Simulation summary

With DFT-HSE06, we obtain for trigonal HgZn₃STe₃ (P3m1) (+2.4% biaxial strain parallel to (101̄0)) a theoretical E_g^dir of 0.349 eV, an energy relative to the unstrained structure of 8.900 meV/atom and an average of the two in-plane principal stresses (tension taken as positive) of 2.076 GPa.
With PBEsol0, we obtain for trigonal BeZnS₂ (P3m1) (uniaxial strain ε = -2% along [11̄00]) a theoretical E_g^dir of 4.937 eV.
With r2SCAN0, we obtain for monoclinic InAlBAs₃ (Cm) a theoretical E_g^dir of 2.004 eV.
Calculations on rhombohedral silver(I) cyanide (R3m) with PBEsol+D3(BJ) (remark: doubtful: it relaxed to a cell whose proportions differ from the given one's by over 8%) yield a theoretical E_g^dir of 2.929 eV.
With PBE0, we obtain for monoclinic InGaAl₂P₄ (Cm) (-3% biaxial strain parallel to (001)) a theoretical E_g^dir of 3.059 eV.
With DFT-HSE06, we obtain for MgZn3O4 (Amm2) a theoretical E_g^dir of 3.064 eV. Experiment gives Mg0.25Zn0.75O (alloy, wurtzite, P63mc) a band gap of 3.8 eV (film, 300 K, optical absorption).
Calculations on In2Ga3Al2Sb7 (R3m) with HISS yield a theoretical E_g^dir of 0.686 eV.
Calculations on ZnIn2Se4 (P-42m) (-1% biaxial strain in the (001) plane) with evGW0@PBEsol yield a theoretical E_g^dir of 1.829 eV. Experimentally, unstrained ZnIn2Se4 (alloy, I-42m) has a smallest direct gap of 1.82 eV.